Simulation summary

PBEsol gives AlB3Sb3As (Cm) a calculated E_gap of 0.0 eV.

PBEsol gives Cu6PdPt (P4/mmm) (remark: without LO-TO splitting) a maximum zone-center phonon frequency (no LO-TO splitting) of 246 cm-1.

DD-r²SCANH predicts that vacancy-ordered double perovskite cesium tellurium chloride has a calculated E_gap of 4.5 eV. In experiments on Cs2TeCl6 (Fm-3m), the optical gap is 2.51 eV (powder, optical absorption edge).

MS-PBEl predicts that strontium carbonate (R3m) has a direction-averaged hole mass m_h (harmonic mean) of 2.029 m_e.

HSE06 predicts that MnCa2SeO6 (I4/m) (remark: not the ground state; doubtful: the gap is so narrow that the bands may be crossed or inverted) has a calculated E_gap of 0.0 eV.

HSE06 gives Cd2KCsAs2 (P4mm) a calculated E_gap of 0.8 eV.

AFQMC predicts that boron nitride (F-43m) has a bulk modulus of 387 GPa. Experimentally, BN (F-43m) has a bulk modulus of 387 GPa (cubic).

PET-OMAD-S (machine-learned potential) gives ZnHg2PbS4 (I-42m) (keeping the CdHg2ZnS4 lattice) (remark: without LO-TO splitting) a maximum zone-center phonon frequency (no LO-TO splitting) of 335 cm-1.

r2SCAN gives AlGa3N4 (I-42m) (ε = -4.5% along [001], all other strain components zero) a calculated E_g^dir of 3.029 eV. Measurements on AlGa3N4 (alloy, P63mc) find a band gap of 3.95 eV (film, 106 nm, 300 K, spectroscopic ellipsometry).

optB88-vdW predicts that L12 Rh3Ta ([110], [001] shear strain component = +6.75%) has a mean density of states in a window of roughly ±0.2 eV centred on E_F of 0.584 states/eV per atom, a mean Fermi speed of 5.018 10⁵ m/s, an elastic strain energy of 39.52 meV/atom and a shearing stress of 12.65 GPa.

PBEsol predicts that Al4Sb3As (R-3m) has a lowest Γ-point phonon frequency excluding acoustic modes (imaginary reported as negative) of 60.57 cm-1.

PET-OMat-S (machine-learned potential) gives Pb4Se3S5 (Cm) a bulk modulus of 27 GPa.

PBEsol predicts that LaCaAsTe (R3m) has a direction-averaged hole mass m_h (harmonic mean) of 0.478 m_e, a Hill shear modulus of 30.91 GPa, a Hill-averaged Young's modulus of 77.34 GPa, a second-order elastic constant C11 of 94.30 GPa and a second-order elastic constant C12 of 28.37 GPa.

r2SCAN predicts that ZnCaSSe (Pmm2) has a volume of 27 A^3/atom.

HSE06 predicts that NiMgO2 (I41/amd) (under biaxial strain of +2% in the (001) plane, other dimensions fixed) (remark: not the ground state) has a total magnetic moment per atom of 0.5 μB per atom.

r2SCAN predicts that Ti2Se3 (R-3c) (ε_biax = +1% in the (0001) plane) has an a-axis lattice constant of 6.459 Å, a lattice constant c of 17.42 Å, a mass density of 5.264 g/cm3, a mean nearest-neighbour (NN) spacing of 2.552 Å, a shortest Ti–neighbor distance in the first coordination shell of 2.552 Å and a longest Ti–neighbour distance in the first coordination sphere of 2.777 Å.